Calculated properties

In5AlP6 (space group Pm) by HSE06 => computed minimum direct band gap 1.750 eV
BiSbSi2O7 (space group C2) by QSGW => computed minimum direct band gap 4.654 eV, median photon energy of the optical transitions 10.22 eV
AuMg5Ga4 (space group R-3m) by PBEsol => K_0 54 GPa
C16H10ZnN4S4 (space group C2) by LDA (remark: doubtful: it includes the strain energy of another functional's geometry) => heat of formation -0.05 eV per atom
Ca2AuO2Cl (space group R-3m) by HSE06 => electron effective mass 0.53 m0
MgMnCoPt (space group P-42m) by HSE06 => computed band gap 0.00 eV
epsilon-titanium(II) oxide, (0001) in-plane biaxial strain of +0.75% by PBEsol => cell volume per atom 10.2 Å³ per atom [measured: unstrained TiO (Fm-3m): volume 9.11 Å³/atom (diffraction)]
Sc4As3S (space group Cmmm) by r2SCAN+D3(BJ) => heat of formation -1.83 eV per atom
Cs2LaRuO6 (space group Fm-3m) by SCAN => density of states within about 0.2 eV of the Fermi energy 0.592 states/eV per atom
Li2NbVTe4 (space group P-6m2) by r2SCAN0 (remark: doubtful: differences from other cells or methods may come from unequal k-meshes, smearings or other settings) => computed band gap 1.35 eV
Nb4O5 (space group P42/nmc), (100) in-plane biaxial strain of +2.4% by r2SCAN => cell volume per atom 12.2 Å³ per atom [measured: unstrained Nb4O5 (P42/nmc): volume 11.83 Å³/atom (diffraction)]
Y2FeNiGe4 (space group Amm2) by SevenNet-0 (machine-learned potential) (remark: without LO-TO splitting) => maximum zone-center phonon frequency (no LO-TO splitting) 297 cm^-1
ZrPt2Sn (space group P42/mmc) by HSE06 => cell volume per atom 18.7 Å³ per atom
PtAuAs2 (space group P-3m1) by LDA => density of states within about 0.2 eV of the Fermi energy 0.450 states/eV per atom, average Fermi velocity 6.084 10⁵ m/s
BeMg3S2Se2 (space group R3m) by M05 => computed minimum direct band gap 4.881 eV
NiAg5 (space group Cmmm) by PBEsol => lowest zone-centre optic mode frequency (negative when imaginary) 99.68 cm^-1
TiRh4Zn2Ge (space group P4/mmm), (001) in-plane biaxial strain of -2% by r2SCAN => density of states within about 0.2 eV of the Fermi energy 0.228 states/eV per atom, mean in-plane normal stress in the tension-positive convention -3.197 GPa
Cd3Be5S4Se4 (space group P3m1) by r2SCAN => electron effective mass 0.30 m0
IrSn2 (space group Fm-3m) by PBEsol => density of states within about 0.2 eV of the Fermi energy 0.448 states/eV per atom, average Fermi velocity 7.419 10⁵ m/s
GaS (gallium monosulfide) (space group R-3m) by HSE06+D3 => computed minimum direct band gap 2.683 eV, hole effective mass (harmonic mean over directions) 0.521 m0 [measured: GaS (3-layer polytype, R-3m): band gap 2.55 eV (film, room-temperature photoluminescence)]
CO2 (carbon dioxide) (space group P42/mnm) by LDA => K_0 21 GPa [measured: CO2 (I, Pa-3): bulk modulus 6 GPa (high-pressure phase, zero-pressure value)]
NiPt (space group Amm2), +1% [001] uniaxial strain, lateral dimensions fixed by r2SCAN => magnetization M 0.64 μ_B/atom [measured: unstrained NiPt (disordered, Fm-3m): saturation moment per atom 0.25 μB (disordered, vibrating sample magnetometer)]
IrNi3Cu2 (space group P-3m1) by r2SCAN => heat of formation 0.05 eV per atom
Ba2WInO6 (space group Fm-3m) by r2SCAN => cell volume per atom 14.2 Å³ per atom
WSi2 (tungsten silicide) (space group Pnma), (001) in-plane biaxial strain of +1.6% by rev-vdW-DF2 => computed band gap 0.00 eV [measured: WSi2 (hexagonal, P6222): band gap 0.4 eV (film, thermal gap from intrinsic region above 800 K, metastable phase, sheet resistivity vs temperature)]
Ni3FePt4 (space group P4/mmm) by optB88-vdW => density of states within about 0.2 eV of the Fermi energy 1.404 states/eV per atom, spin polarization around the Fermi energy -37.85 %, maximum spin magnetic moment on a single atom 2.957 μB
HMnOI (space group Pmc21), (010) in-plane biaxial strain of -3% by DSH => computed band gap 2.53 eV
TiMn2Fe5 (space group I4/mmm), (001) in-plane biaxial strain of -1.5% by r2SCAN (remark: doubtful) => cell volume per atom 12.8 Å³ per atom
Li2InScSSe3 (space group P1) by PBE0 => computed minimum direct band gap 4.235 eV
NbO2 (niobium(IV) oxide) (space group I41/amd) by vdW-DF3-opt2 => density of states within about 0.2 eV of the Fermi energy 0.250 states/eV per atom, ΔE (vs. I41/a phase) 35.73 meV/atom
TaPtS4 (space group P2/m) by rVV10 => cell volume per atom 20.5 Å³ per atom
TaGe (space group P63/mmc) by LDA => cell volume per atom 21.0 Å³ per atom